DFT results

1. orthorhombic ordered In0.6Ga0.4As in Imm2, (100) surface, 6.3 Å thick: DFT-r2SCAN calculated band gap 0.74 eV
2. CdHgSSe in R3m, (11-20) surface, 8.6 Å film: DFT-HSE06 calculated band gap 1.82 eV
3. Bi2Sb2STeSe4 in Pm: PBE+D3(BJ) calculated band gap 0.26 eV
4. rhombohedral ordered Ga0.2Al0.8P0.6Sb0.4 in R3m, (11-20) surface, 6.1 Å thick: DFT-PBE calculated band gap 0.00 eV
5. monoclinic MgPb4SnSe6 in P2/m: HSE06@PBE calculated band gap 0.44 eV
6. PtNiCuZn in Pmm2, (110) surface, 4.3 Å film: DFT-PBE calculated band gap 0.00 eV
7. fluorite cadmium(II) fluoride, (111) surface, 12.7 Å thick: HSE06@PBE calculated band gap 5.07 eV; vs experimental value: bulk CdF2 (Fm-3m): band gap = 8.0 eV (approximate value)
8. tetragonal tantalum tetratelluride in P4/mcc: optB88-vdW calculated band gap 0.00 eV; vs experimental value: band gap = 0 eV (metallic, no gap)
9. triclinic ordered AgMg2GaSe1.5S2.5 in P1: DFT-r2SCAN calculated band gap 2.37 eV
10. corundum-type indium sesquioxide in R-3c, (0001) surface, 7.3 Å thick: PBE0@PBE calculated band gap 3.73 eV; vs experimental value: bulk In2O3 (corundum (α), R-3c): optical gap = 3.7 eV
11. trigonal germanium(IV) sulfide in P3_221: DFT (LDA) calculated band gap 1.48 eV; vs experimental value: GeS2 (phase not stated): band gap = 3.4 eV
12. rhombohedral CdCrSe2 in R3m, (11-20) surface, 6.2 Å thick: DFT-PBEsol calculated band gap 0.00 eV
13. rhombohedral KYS2 in R-3m, (11-20) surface, 4.1 Å thick: DFT-HSE06 calculated band gap 4.01 eV; vs experimental value: KYS2 (R-3m): band gap = 4.01 eV (doped, band edge in photoluminescence excitation)
14. CuFeOSe in P3m1, (11-20) surface, 7.0 Å film: revPBE (remark: not the ground state) calculated band gap 0.00 eV
15. CaPd2P2 in I4/mmm: r2SCAN+rVV10 calculated band gap 0.00 eV; vs experimental value: band gap = 0 eV (ThCr2Si2 type, a metal, no gap)
16. orthorhombic lead monoxide: HSE06+D3(BJ) calculated band gap 2.99 eV; vs experimental value: band gap = 2.7 eV (orthorhombic, indirect)
17. cubic AuBi2 in Fm-3m, (111) surface, 16.4 Å thick: r2SCAN+D4 calculated band gap 0.00 eV
18. rhombohedral CsCd4P3 in R-3m: DFT-HSE06 calculated band gap 0.64 eV
19. tetragonal Bi2OS2 in P4/nmm, two-dimensional crystal, 1 monolayer: HSE06@PBE calculated band gap 1.28 eV; vs experimental value: Bi2OS2 (P4/nmm): optical gap = 0.99 eV (from a Tauc plot that assumes a direct transition, at an unstated temperature, by diffuse reflectance, on a powder)
20. orthorhombic CuAl4 in Immm, (010) surface, 7.7 Å thick: rSCAN calculated band gap 0.00 eV
21. monoclinic BaLaBiCl8 in C2: PBE0@PBE calculated band gap 5.21 eV
22. β-trisilicon tetranitride in P6_3/m, (0001) surface, 4.4 Å thick: DFT-HSE06 calculated band gap 2.53 eV; vs experimental value: bulk Si3N4 (amorphous): band gap = 5.0 eV (stoichiometric)
23. GaSb in I-4m2, (100) surface, 13.9 Å film: DFT-PBE calculated band gap 0.00 eV; vs experimental value: bulk GaSb (zincblende, F-43m): band gap = 0.81 eV (4 K)
24. monoclinic Sn2Sc2Te5 in Cm: DFT-PBE calculated band gap 0.53 eV